LDA predicts that trigonal Pb4C3Ge (space group No. 156) (remark: doubtful: it includes the strain energy of another functional's geometry) has an E_form of 1.3 eV atom⁻¹.

GFN1-xTB (tight binding) predicts that monoclinic Sn4GeSi7 (space group No. 6) (remark: without LO-TO splitting) has an ω_max(Γ) of 495 cm⁻¹.

r2SCAN gives tetragonal VIr3 (space group No. 139) a theoretical VBM–CBM gap of 0.0 eV.

rSCAN predicts that cubic ordered Na0.25Li1.75O (space group No. 215) has a conduction-band effective mass of 0.64 m₀.

PBE gives hexagonal Cu5Pt3 (space group No. 187) (remark: doubtful) an average DOS within approximately ±0.2 eV of the Fermi level of 0.401 states/eV per atom.

rigid-ion Morse (force field) gives tetragonal Ba2TiSnO6 (space group No. 123) (+4.5% [110] uniaxial strain, lateral dimensions fixed) a strain energy of 22.19 meV/atom and a uniaxial normal stress (compression negative) of 11.20 GPa.

r2SCAN predicts that tetragonal InPS4 (space group No. 82) (under biaxial strain of +1.5% in the (100) plane) has a unit-cell edge length c of 9.182 Å, a crystal density of 2.979 g cm⁻³, an average distance from each atom to its closest neighbor of 2.126 Å, a shortest bond length from S to its first coordination sphere of 2.050 Å, a maximum distance from S to its first-shell neighbors of 2.053 Å and an ε_zz (z normal to the (100) plane) of -0.982 %. When unstrained InPS4 (tetragonal, I-4) is measured, c = 9 Å and the density is 3.16 g/cm³.

MACE-MPA-0 (machine-learned potential) gives orthorhombic TaMoN2 (space group No. 44) a Hill shear modulus of 160.4 GPa, a Young's modulus (Voigt–Reuss–Hill average) of 423.8 GPa, a Poisson's ratio (Voigt–Reuss–Hill average) of 0.321, a polycrystalline P-wave velocity of 7.098 km/s, a transverse wave speed c_T in a polycrystalline solid of 3.645 km/s and a Debye temperature derived from elastic moduli of 555.3 K.

MEAM (force field) gives Cu3Au-type NiPt3 (under biaxial strain of -2.4% in the (110) plane) a strain energy of 17.46 meV/atom and a mean in-plane stress (negative in compression) of -8.248 GPa.

LAK predicts that rhombohedral Mg2SnGeO6 (space group No. 146) (remark: doubtful) has a hole eff. mass (directional harmonic avg.) of 1.978 m₀.

PBEsol predicts that trigonal CaCuAlSb2 (space group No. 156) (under biaxial strain of -0.75% in the (0001) plane) has an a-axis lattice constant of 4.356 Å, a unit-cell edge length c of 7.623 Å, a crystal density of 4.960 g cm⁻³, an average distance from each atom to its closest neighbor of 2.682 Å, a shortest bond length from Sb to its first coordination sphere of 2.529 Å and a maximum distance from Sb to its first-shell neighbors of 2.719 Å.

vdW-DF-cx predicts that Ca2O (space group R-3m) (remark: without LO-TO splitting) has an ω_max(Γ) of 285 cm⁻¹.

PBE+D3(BJ) gives trigonal VMoS2Se2 (space group No. 156) (+1.5% equibiaxial strain in (0001), other strain components zero) a magnetic moment of 0.1 μB/atom.

PBEsol predicts that hexagonal ordered CrP0.5As0.5 (space group No. 187) (pressure: 3 GPa) has an average DOS within approximately ±0.2 eV of the Fermi level of 0.708 states/eV per atom, a DOS spin polarization near E_F of 21.78 % and a highest spin magnetic moment among all atomic sites of 1.949 μB.

PBEsol predicts that selenospinel CuRh2Se4 (pressure: 20 GPa) has a volume of 17 Å3/atom.

SevenNet-l3i5+D3(BJ) (machine-learned potential) gives InAl3O6 (space group R3) an elastic tensor component C44 of 101.3 GPa, a Poisson's ratio (Voigt–Reuss–Hill average) of 0.275, a polycrystalline P-wave velocity of 8.386 km/s, a transverse wave speed c_T in a polycrystalline solid of 4.675 km/s and a Debye temperature derived from elastic moduli of 730.5 K.

HSE06 predicts that tetragonal Ba2TiVO6 (space group No. 123) has a highest spin magnetic moment among all atomic sites of 0.973 μB.

PET-OMat-S (machine-learned potential) predicts that orthorhombic V2PBr (space group No. 38) (remark: doubtful) has an E_form of -0.4 eV atom⁻¹.

rigid-ion Morse (force field) gives rhombohedral barium metatitanate (remark: doubtful) a volume of 13 Å3/atom. In experiments on it, the volume is 12.84 Å³/atom (diffraction).

PBEsol gives tetragonal Ga2AlN3 (space group No. 119) ([100]–[001] shear strain: +1.5%) a lowest ω_opt(Γ) (< 0 if imaginary) of 172.9 cm⁻¹, an average ε_∞ of 5.407 and a n_avg (long-wavelength limit, mean over directions) of 2.325.

PET-MAD-S 1.6 (machine-learned potential) predicts that rhombohedral ordered Sn0.125Ge0.875 (space group No. 146) (under biaxial strain of +3.6% in the (0001) plane) has a volume of 23 Å3/atom.

PBEsol predicts that cubic Ti2MoPt (space group No. 225) has an average DOS within approximately ±0.2 eV of the Fermi level of 0.368 states/eV per atom, an average v_F of 3.591 10⁵ m/s, a Hill shear modulus of 96.22 GPa, a Young's modulus (Voigt–Reuss–Hill average) of 250.8 GPa, an elastic tensor component C11 of 378.9 GPa and an elastic tensor component C12 of 129.1 GPa.

r2SCAN+D3(BJ) gives trigonal YScAlN3 (space group No. 156) an E_form of -1.8 eV atom⁻¹.

MACE-MPA-0 (machine-learned potential) gives trigonal In2AlSb3 (space group No. 164) an E_form of 0.0 eV atom⁻¹.

rev-vdW-DF2 gives trigonal Ag2As2SnS6 (space group No. 147) (remark: doubtful: it relaxed to a cell whose proportions differ from the given one's by over 8%) a volume of 22 Å3/atom.

PBE predicts that a 2D slab of Cu2SbPSe6 (remark: doubtful) has an electron work function of 4.7 eV.

PBEsol gives monoclinic YSc2AlN4 (space group No. 5) (under biaxial strain of -0.75% in the (100) plane) a strain energy of 1.996 meV/atom and a mean in-plane stress (negative in compression) of -3.593 GPa.

PBE gives rhombohedral ordered Mg0.5Cd0.5S (space group No. 166) (ε_[11-20] = -1.6%, uniaxial) (remark: doubtful) a conduction-band effective mass of 0.29 m₀.

LDA gives GaSb (space group Pa-3) an average DOS within approximately ±0.4 eV of the Fermi level of 0.199 states/eV per atom.

PBEsol predicts that monoclinic Nb2CrSe4 (space group No. 12) (+2% [100] uniaxial strain, lateral dimensions fixed) (remark: doubtful) has an average distance from each atom to its closest neighbor of 2.488 Å, a shortest bond length from Nb to its first coordination sphere of 2.563 Å and a maximum distance from Nb to its first-shell neighbors of 2.898 Å.

PBEsol predicts that orthorhombic ScTaAl2 (space group No. 31) (under biaxial strain of +1% in the (001) plane) has an average DOS within approximately ±0.2 eV of the Fermi level of 0.628 states/eV per atom, a strain energy of 1.633 meV/atom and a mean in-plane stress (negative in compression) of 1.455 GPa.

MACE-MPA-0 (machine-learned potential) predicts that a 2D slab of NbMoS3Se (uniaxial strain ε_xx = -1.5%, x ∥ shortest lattice vector) has a strain energy of 2.196 meV/atom and a uniaxial stress as force per unit width (positive for tension) of -1.519 N/m.